First-principles data

compound, space group, system, functional, remark, result, lab value
IrSb2(001) slab, P21/c, 6.1 Å thick layer, rMS-RPBEl, doubtful, work function Φ 4.14 eV, -
Zr5TiZn6(010) slab, Cmmm, 20.7 Å thick layer, DFT-HSE06, -, calculated energy band gap 0.00 eV, -
Cd4Zn2Se5Te, Cm, "neutral V(Zn) (next to 2 Se and 2 Te), 36 atoms per supercell", DFT-r2SCAN, "doubtful: the moment doesn't fit the electron count, so bands are partly filled on this k-mesh", net μ_spin per cell 0.888 μ_B; highest spin moment of any atom 0.155 μ_B, -
ordered ZnS0.2Se0.6Te0.2(11-20) slab, R3m, 6.0 Å thick layer, DFT-HSE06, -, electron affinity (EA) 3.32 eV, -
CaAuBi, R-3m, "neutral Ca(Au), 24 atoms per supercell", vdW-DF3-opt1, -, density of states within about 0.4 eV of the Fermi energy 0.282 states/eV per atom, -
Sc3MoO6, R-3, -, DFT-HSE06, -, calculated largest Eg near the Fermi energy 2.761 eV; calculated gap between the highest occupied and lowest unoccupied levels 2.761 eV; highest spin moment of any atom 1.930 μ_B, -
ScPoBr, Pmmn, "sheet, N = 2 layers", HSE06+D3, -, electron affinity (EA) 4.12 eV, -
SrHfO3, Cmcm, "Gd(Sr) (4-fold site), substitution level 1/8", DFT-HSE06, doubtful, net μ_spin per cell 7.5 μ_B; highest spin moment of any atom 6.974 μ_B, -
Ge3Si, P21/m, "(110) surface, 10.1 Å film, hydrogen-capped", DFT-PBEsol, -, IP 4.55 eV, -
B2 YAl(110) slab, -, 7.6 Å thick layer, DFT-r2SCAN, -, work function Φ 3.73 eV, -
Ta6Nb, R-3, "neutral V(Nb), tantalum-rich, 35 atoms/cell", MS1, doubtful: it includes the strain energy of another functional's geometry, defect formation energy 3.31 eV, -
Cd4FeOTe3Se, P1, -, SevenNet-l3i5 (machine-learned potential), -, compression modulus 38 GPa, -
Sr2AgGa(010) slab, Amm2, 6.8 Å thick layer, DFT-HSE06, -, work function Φ 3.00 eV, -
La2Ni3Ge(11-20) slab, P-6m2, 6.1 Å thick layer, r2SCAN+rVV10, -, surface energy γ 1.60 J/m², -
CaRuCuSi2, I-4m2, -, DFT-HSE06, -, calculated energy band gap 0.00 eV, -
Ti5Pt3, Cmmm, "Co(Pt) (next to 4 Pt and 8 Ti), substitution level 1/12", DFT-PBEsol, -, substitution energy 1.24 eV, -
K2ThSnSe4, P2/m, "neutral H interstitial, 32-atom cell", DFT-r2SCAN, -, greatest distance moved by any host atom 0.215 angstrom, -
Ti4Pd, I4/mmm, "(001) surface, 8.5 Å film", DFT-PBEsol, -, surface energy γ 1.80 J/m², -
MgCr6P4, P-6m2, "neutral V(P) (6-fold site), vs. pure elements, 33 atoms/cell", DFT-PBEsol, doubtful, defect formation energy 3.91 eV, -
Ca2Pd3Sn2, R3m, -, DFT-r2SCAN, -, a-axis lattice constant 4.728 angstrom; unit-cell parameter c 23.16 angstrom, -
SrAs, P-6m2, "neutral V(Sr) (site 1 of 2), arsenic-rich, 32 atoms/cell", PET-MAD-S 1.6 (machine-learned potential), -, defect formation energy 1.68 eV, -
Hf3RhCoCuAl3, P-6, "neutral Cu(Hf), vs. pure elements, 27 atoms/cell", DFT-PBEsol, -, defect formation energy 2.09 eV, -
Fe3Ge, Pm-3m, -, MVS, -, density of states within about 0.4 eV of the Fermi energy 0.454 states/eV per atom; DOS spin polarization near EF -14.83 %; highest spin moment of any atom 2.696 μ_B, "ordered moment = 2.2 μB (for Fe, magnetization and Mossbauer spectroscopy)"
L12 YbTl3, -, -, DFT-r2SCAN, doubtful: two programs disagree under PBEsol, density of states within about 0.2 eV of the Fermi energy 0.505 states/eV per atom; average electron speed at the Fermi level 9.751 10⁵ m/s, -